First-principles data

Pd₃Co₃FeMn (Pmmm), on the lattice of MnFeCo3Ni3 | LDA (remark: doubtful) | density of electronic states g(E) within roughly 0.2 eV on either side of the Fermi level 1.441 states/eV per atom | spin polarisation near the Fermi level 10.04 % | highest spin magnetic moment among all atomic sites 2.304 μB
Al₂AsN (Cm), +1% biaxial strain in the (010) plane, other dimensions held | r²SCAN | density of electronic states g(E) within roughly 0.2 eV on either side of the Fermi level 0.022 states/eV per atom | strain-induced change in total energy 2.379 meV/atom | mean in-plane stress σ∥ (positive = tensile) 2.468 GPa
NbTaScYO₈ (P2), -2.4% uniaxial strain along [001] | r²SCAN | hole eff. mass (directional harmonic avg.) 1.895 m0 | strain-induced change in total energy 5.056 meV/atom | uniaxial stress (tension positive) -5.296 GPa
GaB₂As₃ (Imm2) | r²SCAN (remark: without LO-TO splitting) | top zone-centre optical mode 646 cm⁻¹
MnHgSi (F-43m) | GGA-PBE (remark: not the ground state) | lowest q = 0 optical phonon frequency ν_opt (minus sign if imaginary) 138.8 cm⁻¹
VTi₂ZrO₈ (Cm) | GGA-PBE | magnetic moment 0.1 μB/atom
SnCuO₂ (Imma), +1% biaxial strain in the (100) plane | GGA-PBEsol | density of electronic states g(E) within roughly 0.2 eV on either side of the Fermi level 0.458 states/eV per atom | spin polarisation near the Fermi level 10.34 % | highest spin magnetic moment among all atomic sites 0.189 μB | strain-induced change in total energy 0.773 meV/atom | mean in-plane stress σ∥ (positive = tensile) 1.007 GPa
ordered PbS₀.₅Se₀.₂₅Te₀.₂₅ (Pm), +2.25% biaxial strain in the (100) plane | rev-vdW-DF2 | average volume per atom 30 Å³ per atom
Hg5S2Se2Te (I-4m2), on the lattice of Cd5S2Se2Te | r²SCAN | avg. NN distance rNN 2.630 Å | mean distance between the mercury site and the 4 closest atoms 2.651 Å
NiMnCoFe (Pmmm), +2% uniaxial strain along [100] | MEAM (force field) | strain-induced change in total energy 1.875 meV/atom | uniaxial stress (tension positive) 2.666 GPa
Zr4Co7Ge6 (Im-3m), +1% uniaxial strain along [001] | MACE-MPA-0 (machine-learned potential) | average volume per atom 15 Å³ per atom
Cr (Fm-3m) | RPBE | average volume per atom 12 Å³ per atom [experiment: volume = 12.46 Å³/atom (diffraction)]
β-Ga₂O₃ (C2/m), +2% biaxial strain in the (100) plane | GGA-PBEsol | average volume per atom 11 Å³ per atom [experiment: unstrained Ga2O3 (C2/m): volume = 10.44 Å³/atom (273 K, diffraction)]
InAlP2 (P-4m2), -0.5% uniaxial strain along [110] | GW (G0W0@PBE) | calculated electronic band gap 2.2 eV [experiment: In0.5Al0.5P (zincblende random alloy, F-43m): smallest direct gap = 2.6 eV (film, low-temperature optical absorption)]
CuCa₂O₂Cl₂ (I4/mmm), +2% biaxial strain in the (001) plane, other dimensions held | LDA | density of electronic states g(E) within roughly 0.2 eV on either side of the Fermi level 0.133 states/eV per atom | strain-induced change in total energy 9.267 meV/atom
NbVRb₂O₆ (Fm-3m) | r²SCAN | average volume per atom 12 Å³ per atom